Simulation summary

## Pb<sub>2</sub>Pd [I4/mcm, tetragonal], +1% biaxial strain in the (001) plane
r2SCAN meta-GGA results
cell volume per atom: 23.9 Å^3/atom
expt.: unstrained Pb2Pd (I4/mcm): volume = 22.95 Å³/atom (diffraction)

## CaO<sub>6</sub>SnSrTi [I-4, tetragonal]
SevenNet-0 (machine-learned potential) results
enthalpy of formation: -2.70 eV per atom

## As<sub>2</sub>Li<sub>5</sub>Na [P3m1, trigonal]
DFT (PBEsol) results
enthalpy of formation: -0.63 eV per atom

## ZnSc2GeO6 [I4/m]
MACE-MPA-0 (machine-learned potential) results
remark: without LO-TO splitting
highest-frequency Γ mode without LO–TO splitting: 857 cm⁻¹

## Si<sub>2</sub>SrZn<sub>2</sub> [P-3m1, trigonal]
optB86b-vdW results
cell volume per atom: 21.7 Å^3/atom

## Ag<sub>2</sub>CdTl [Pmm2, orthorhombic]
DFT (PBE) results
DOS within ~0.2 eV of E<sub>F</sub>: 0.305 states/eV per atom
average band velocity magnitude at E<sub>F</sub>: 10.04 10⁵ m/s

## Mn<sub>4</sub>Se<sub>3</sub>Te [Pmm2, orthorhombic]
DFT (PBE) results
maximum local spin moment: 3.930 Bohr magnetons

## STeZn<sub>2</sub> [P3m1, trigonal], -1.5% biaxial strain in the (11-20) plane
Stillinger-Weber (force field) results
E(ε) − E(0): 5.026 meV/atom
average in-plane stress (σ<sub>xx</sub> + σ<sub>yy</sub>)/2 (tensile > 0): -2.203 GPa

## Mo<sub>4</sub>S<sub>5</sub>Te<sub>3</sub> [Cm, monoclinic]
PBE+D3(BJ) results
reciprocal of the direction-averaged inverse hole effective mass: 1.116 m₀

## LuScO3 [I4/mcm], on the lattice of BiScO3
RPBE results
calculated E<sub>g</sub>^dir: 2.425 eV

## PbAlGeH [P3m1]
LDA (VWN) results
DOS within ~0.2 eV of E<sub>F</sub>: 0.121 states/eV per atom

## epsilon-FeSi-type nickel monosilicide
RPBE results
enthalpy of formation: -0.36 eV per atom
expt.: NiSi (Pnma): formation enthalpy = -86.3 kJ/mol, or -0.447 eV/atom

## FMgNZn [P3m1, trigonal]
DFT (PBE) results
enthalpy of formation: -1.13 eV per atom

## CrMoS<sub>4</sub> [P-6m2, hexagonal], +1.2% biaxial strain in the (0001) plane
HSEsol results
calculated bandgap: 0.44 eV

## Ca2SnTeO6 [C2/m], +1.5% biaxial strain in the (001) plane
DFT (PBE) results
remark: doubtful
reciprocal of the direction-averaged inverse hole effective mass: 1.092 m₀

## O<sub>2</sub>PbTeTi [P4mm, tetragonal]
WC results
calculated bandgap: 0.35 eV

## LuO<sub>7</sub>Si<sub>2</sub>Y [C2/m, monoclinic], -1% biaxial strain in the (100) plane
r2SCAN meta-GGA results
cell volume per atom: 12.7 Å^3/atom

## Ag<sub>4</sub>Cr<sub>3</sub>FeO<sub>8</sub> [R-3m, rhombohedral]
PBE+U results
unit-cell parameter a: 6.061 angstrom
c lattice constant: 17.84 angstrom

## N<sub>4</sub>Ti<sub>3</sub>Zr [Pm-3m, cubic], +2% uniaxial strain along [001]
DFT (PBEsol) results
DOS within ~0.2 eV of E<sub>F</sub>: 0.420 states/eV per atom
E(ε) − E(0): 5.294 meV/atom
uniaxial stress σ (positive in tension): 9.046 GPa

## FeHf<sub>2</sub>KO<sub>6</sub> [Amm2, orthorhombic]
r2SCAN+rVV10 results
maximum local spin moment: 4.025 Bohr magnetons

## Mg<sub>2</sub>O<sub>5</sub>Zn<sub>3</sub> [Imm2, orthorhombic], -3% biaxial strain in the (010) plane
r2SCAN meta-GGA results
reciprocal of the direction-averaged inverse hole effective mass: 1.321 m₀
E(ε) − E(0): 15.35 meV/atom
average in-plane stress (σ<sub>xx</sub> + σ<sub>yy</sub>)/2 (tensile > 0): -6.660 GPa

## Cd<sub>3</sub>Se<sub>4</sub>Zn [Cm, monoclinic]
PW91 results
reciprocal of the direction-averaged inverse hole effective mass: 0.190 m₀

## Sc3AlN4 [Pm-3m]
DFT (PBEsol) results
cell volume per atom: 10.6 Å^3/atom

## neodymium manganite (NdMnO<sub>3</sub>) [Pm-3m, cubic]
WC results
remark: not the ground state
calculated bandgap: 0.00 eV